Calculated properties

With DFT-r2SCAN, we obtain for PtMoS4 (space group No. 12) (remark: doubtful: it includes the strain energy of another functional's geometry) a ΔE_f of -0.42 eV per atom. Calculations on CrBO4 (space group No. 82) with DFT-HSE06 yield a computed electronic band gap of 2.42 eV. With DFT-PBEsol, we obtain for SnHgSeTe (space group No. 119) a ΔE_f of -0.22 eV per atom. Calculations on CoIn4 (space group No. 229) with DFT-HSE06 (remark: without LO-TO splitting) yield a highest phonon wavenumber at q = 0 (without LO–TO splitting) of 222 cm⁻¹. With optB86b-vdW, we obtain for TaN (space group No. 194) (pressure: 1.5 GPa) a V/N of 10.8 Å^3/atom. In the lab, TaN (P63/mmc) at ambient pressure shows a volume of 9.89 Å³/atom (diffraction). Calculations on CH4 (space group No. 217) (pressure: 1.5 GPa) with DFT (LDA) (remark: doubtful: the pseudopotential, basis or grid may have caused an error) yield a softest optical mode frequency at q = 0 (negative if unstable) of 272.2 cm⁻¹. Calculations on GdNbO4 (space group No. 15) (+3% equibiaxial strain in (001)) with PBEsol+U+SOC yield a largest atomic spin magnetic moment of 6.808 μ_B and a magnitude of the largest atomic orbital magnetic moment of 0.008 μ_B. With DFT-HSE06, we obtain for ordered Hf0.75Ti0.25O2 (space group No. 121) a crystal density of 9.053 g cm⁻³, an average nearest-neighbor distance ⟨d_NN⟩ of 1.970 Å, a lattice constant a of 5.010 Å, a c-axis lattice parameter of 10.40 Å and an avg. NN distance at the Ti site (4 neighbors) of 1.842 Å. Calculations on NbSn4S8Se2 (space group No. 12) with r²SCAN+D3(BJ) yield a ΔE_f of -0.64 eV per atom. With evGW@r²SCAN, we obtain for Ca2MnSe3 (space group No. 63) (ferromagnetic (001) planes stacked antiferromagnetically) a computed electronic band gap of 3.94 eV. Calculations on Sr2ZnO2Cl2 (space group No. 12) with DD-RSH-CAM yield a computed electronic band gap of 6.94 eV. Measurements on Sr2ZnO2Cl2 (I4/mmm) find a band gap of 3.66 eV (powder, 295 K, diffuse reflectance). Calculations on Ti3TaNb2GeSi2 (space group No. 8) with DFT-r2SCAN yield a density of states N(E) averaged over approximately E_F ± 0.4 eV of 0.738 states/eV per atom and a ΔE vs. Amm2 order of -0.111 meV/atom. With DFT-PBEsol, we obtain for MgCu5Sn (space group No. 123) a density of states N(E) averaged over approximately E_F ± 0.2 eV of 0.319 states/eV per atom. Calculations on Pt3Zn7 (space group Amm2) with DFT-PBEsol yield a computed electronic band gap of 0.00 eV. With GFN1-xTB (tight binding), we obtain for Ga4Al3As7 (space group No. 5) (C2-ordered, unlike-pair fraction 48%) a total energy minus that of the C2 configuration in which 62% of pairs are unlike of 5.622 meV/atom. With DFT-r2SCAN, we obtain for CoAg4Cu3 (space group No. 156) a lattice constant a of 2.749 Å, a c-axis lattice parameter of 17.78 Å, a crystal density of 9.716 g cm⁻³, an average nearest-neighbor distance ⟨d_NN⟩ of 2.672 Å, a distance from cobalt to the closest atom in its first coordination shell of 2.749 Å and a longest Co bond length in the first coordination shell of 2.754 Å.